NbMoCN (space group P3m1) by WC => density of states within about 0.2 eV of the Fermi level 0.314 states/eV per atom
CdSnSi2O7 (space group C2), -0.75% biaxial strain in the (001) plane by MACE-MPA-0 (machine-learned potential) => energy relative to the unstrained cell 0.863 meV/atom, mean in-plane stress, positive in tension -1.493 GPa
cubic copper (Cu) (space group Fm-3m) by PBE+rVV10L => bulk modulus 147 GPa; vs expt.: bulk modulus = 137 GPa (300 K)
rhombohedral IrNiSi4 (space group R-3m), at 2.5 GPa by GGA-PBEsol => lattice constant a 3.899 Å, lattice constant c 19.13 Å, density 7.186 g/cm³, mean distance to the nearest neighbour 2.351 Å, mean distance from the Ir site to its 8 nearest neighbours 2.422 Å
TaVSe5 (space group I4mm) by SCAN => density of states within about 0.2 eV of the Fermi level 0.445 states/eV per atom, spin polarisation near the Fermi level 60.73 %
4H-silicon carbide (space group P63mc), +2% biaxial strain in the (11-20) plane by DFT-LDA => volume 10.6 Å³/atom; vs expt.: unstrained SiC (R3m): volume = 10.33 Å³/atom (diffraction)
trigonal NaCaLaBr6 (space group P312) by GGA-PBE (remark: without LO-TO splitting) => highest zone-center phonon frequency 165 cm-1
cubic Li3Cd (space group Fm-3m) by GGA-PBEsol => lattice constant a 6.565 Å, density 3.127 g/cm³, mean distance to the nearest neighbour 2.843 Å, shortest distance from Li to its first shell of neighbours 2.843 Å, longest distance from Li to its first shell of neighbours 2.843 Å
Mg4CGe (space group P4/mmm) by GGA-PBE => lowest optical phonon at the zone centre (negative if imaginary) 122.9 cm⁻¹
monoclinic Hg3ZnS3Se (space group Pm), on the lattice of Cd3ZnS3Se by r2SCAN meta-GGA => mean distance to the nearest neighbour 2.451 Å, mean distance from the Hg site to its 4 nearest neighbours 2.568 Å
magnetite (ferroferric oxide) (space group Fd-3m) by AM05+U => density of states within about 0.4 eV of the Fermi level 0.692 states/eV per atom, spin polarisation near the Fermi level -6.98 %, largest spin moment on one atom 4.064 μB; vs expt.: ordered moment = 4 μB (powder, for Fe, 298 K, A (tetrahedral) site, room temperature uncertain)
Ti2VS4Se2 (space group P3m1), -3% biaxial strain in the (0001) plane by r2SCAN meta-GGA => density of states within about 0.2 eV of the Fermi level 0.296 states/eV per atom, spin polarisation near the Fermi level 25.61 %, largest spin moment on one atom 1.147 μB
monoclinic Li6SbFe5O12 (space group C2) by PBE+U => volume 10.6 Å³/atom
ZrSiTe (space group P4/nmm), -0.5% biaxial strain in the (100) plane by PET-OMat-S+D3(BJ) (machine-learned potential) (remark: without LO-TO splitting) => highest zone-center phonon frequency 350 cm-1
MoV3Se8 (space group C2/m), -2.4% biaxial strain in the (001) plane, other dimensions held by GGA-PBEsol => density of states within about 0.4 eV of the Fermi level 0.613 states/eV per atom, spin polarisation near the Fermi level -0.61 %, largest spin moment on one atom 0.976 μB, energy relative to the unstrained cell 14.81 meV/atom, mean in-plane stress, positive in tension -5.498 GPa
monoclinic Bi2Sb2STe5 (space group Pm) by HSE06@PBE => calculated band gap 0.54 eV
orthorhombic Pd3Cu (space group Pmmm) by WC => density of states within about 0.2 eV of the Fermi level 1.445 states/eV per atom, mean Fermi velocity 2.283 10⁵ m/s
hexagonal Ru2P3 (space group P63/mmc) by PW91 => density of states within about 0.2 eV of the Fermi level 0.625 states/eV per atom
hexagonal lithium peroxide (LiO) (space group P-62m) by GGA-PBE => calculated smallest direct gap 2.805 eV; vs expt.: LiO (P63/mmc): optical gap = 3.0 eV (powder, 295 K, UV/Vis diffuse reflectance)
TaNbO5 (space group P21/m), -2.4% uniaxial strain along [010] by GGA-PBEsol => lattice constant a 3.908 Å, lattice constant b 3.740 Å, lattice constant c 13.13 Å, density 6.125 g/cm³, mean distance to the nearest neighbour 1.879 Å, shortest distance from Ta to its first shell of neighbours 1.868 Å
cubic potassium antimonide, on the lattice of K3Bi by DFT-LDA => lowest optical phonon at the zone centre (negative if imaginary) 57.39 cm⁻¹
orthorhombic InGaAsSb (space group Pmm2), +1.5% biaxial strain in the (010) plane, other dimensions held by SCAN => energy relative to the unstrained cell 4.679 meV/atom, mean in-plane stress, positive in tension 1.847 GPa
monoclinic Sc3Ga2AlN6 (space group Cm) by r2SCAN meta-GGA => lattice constant a 11.43 Å, lattice constant b 3.372 Å, lattice constant c 7.733 Å, density 4.327 g/cm³, mean distance to the nearest neighbour 1.971 Å, β of the conventional cell 97.10 °
rock-salt sodium bromide (space group Fm-3m) by GGA-PBEsol (remark: without LO-TO splitting) => highest zone-center phonon frequency 137 cm-1; vs expt.: NaBr (Fm-3m): highest zone-centre phonon = 135 cm⁻¹ (film, far-infrared transmission)
orthorhombic In2GaP2As (space group Imm2), -0.75% biaxial strain in the (001) plane by PBE+D3 => energy relative to the unstrained cell 0.811 meV/atom, mean in-plane stress, positive in tension -0.694 GPa
monoclinic ordered PbS0.5Se0.5 (space group P2/m), +2% biaxial strain in the (010) plane by HSE06 hybrid DFT => calculated smallest direct gap 0.776 eV; vs expt.: unstrained PbS0.5Se0.5 (alloy, Fm-3m): band gap = 0.33 eV (300 K)
SiGe (space group C2/m) by GGA-PBEsol => volume 21.3 Å³/atom
γ-TiCu (space group P4/nmm) by GGA-PBEsol => density 6.691 g/cm³, mean distance to the nearest neighbour 2.565 Å, lattice constant a 3.077 Å, lattice constant c 5.842 Å, shortest distance from Cu to another atom 2.524 Å; vs expt.: a = 3.118, c = 5.921 Å (θ-CuTi); TiCu (amorphous): density = 6.25 g/cm³
tetragonal WTaCuAl5 (space group P4/mmm) by EAM (force field) => elastic constant C11 125.6 GPa, elastic constant C12 148.8 GPa, elastic constant C13 102.7 GPa, elastic constant C33 133.7 GPa, elastic constant C44 44.23 GPa
γ-MoC (space group P-6m2), at 3 GPa by GGA-PBE => lattice constant a 2.908 Å, lattice constant c 2.821 Å, density 8.678 g/cm³, mean distance to the nearest neighbour 2.193 Å, shortest distance from Mo to its first shell of neighbours 2.193 Å, longest distance from Mo to its first shell of neighbours 2.193 Å; vs expt.: MoC (WC type, P-6m2) at ambient pressure: a = 2.898, c = 2.809 Å (298 K); MoC (γ, hexagonal, P-6m2) at ambient pressure: density = 8.7 g/cm³
tetragonal ordered Hf0.5Ti0.5O2 (space group I-4m2), at 12 GPa by revPBE => volume 12.4 Å³/atom
tetragonal SnCdO2 (space group P4mm) by vdW-DF-cx => volume 18.8 Å³/atom